Simulation summary

When YAlO3 (P63/mmc) is measured, the volume is 12.34 Å³/atom (diffraction). We ran r2SCAN+rVV10 on yttrium orthoaluminate (YAlO3) in Pnma and found that its cell volume per atom is 10.1 Å3/atom. When the (110) surface of CaPtAlSi2 in I4mm is calculated with r2SCAN meta-GGA, the work function Φ is 4.21 eV. Experimentally, WO2Cl2 (Cc) has a band gap of 2.8 eV (UV-vis diffuse reflectance). When tungsten(VI) dichloride dioxide (WO2Cl2) in Cc is calculated with G0W0 from r2SCAN, the calculated electronic energy gap Eg in the G0W0 approximation is 4.01 eV. When Ti8N5 in P-4m2 is calculated with r2SCAN meta-GGA, the total magnetic moment per atom is 0.00 μB/atom. We ran VASP (mBJ) on GaSb (strain: +0.1%) and found that its radiative B coefficient is 0.873 10⁻¹⁰ cm³/s, its base-10 logarithm of the direct electron Auger coefficient is -29.96 cm⁶/s and its energy of the lowest X or L valley above the Γ valley is 0.161 eV. We ran r2SCAN+rVV10 on Cs2CuSbBr6 in R3m and found that its total magnetic moment per atom is 0.00 μB/atom. When Fe2TlAs2 in Cmcm is calculated with r2SCAN meta-GGA, the maximum local magnetic moment is 2.89 Bohr magnetons, the magnetic polarization J is 0.00 T and the lowest energy among non-FM spin configurations, referenced to FM is -243 meV per magnetic atom. We ran r2SCAN meta-GGA on Li4Ca3Si2N6 in C2/m and found that its calculated smallest valence-to-conduction band separation at the same k-point is 3.23 eV. When GeO2:Al ([Al] = 10^15.5 cm⁻³, growth temperature 700 °C, anion share 1) is calculated with VASP (PBEsol), the Fermi level at 300 K is 0.246 eV and the thermodynamic supersaturation is -1.62 eV. When orthorhombic lithium indium sulfide is calculated with r2SCAN meta-GGA, the formation energy per atom is -1.14 eV per atom. When the (101) surface of Th2SbO2 in I4/mmm is calculated with r2SCAN meta-GGA, the work function Φ is 2.99 eV. We ran our DFT code (PBEsol) on the Si(001) surface with 1 As, 1 P and 3 H atoms added (configuration 996019) and found that its energy relative to the initial configuration is -3.91 eV. We ran r2SCAN meta-GGA on the (100) surface of half-Heusler yttrium platinum antimonide and found that its work function Φ is 3.74 eV. Experimentally, ZnF2 (P42/mnm) has a formation enthalpy of -736.4 kJ/mol (298 K). We ran r2SCAN meta-GGA on zinc difluoride (ZnF2) in P3121 and found that its formation energy per atom is -2.43 eV per atom. When Rh6PbGe4 in P-6m2 is calculated with r2SCAN meta-GGA, the formation energy per atom is -0.45 eV per atom. We ran r2SCAN+rVV10 on Pa2SbTe in Fm-3m (spin polarization neglected) and found that its ρ is 11.62 g/cm³, its cohesive energy is 5.39 eV per atom and its total density of states (TDOS) at EF is 2.14 per eV per atom.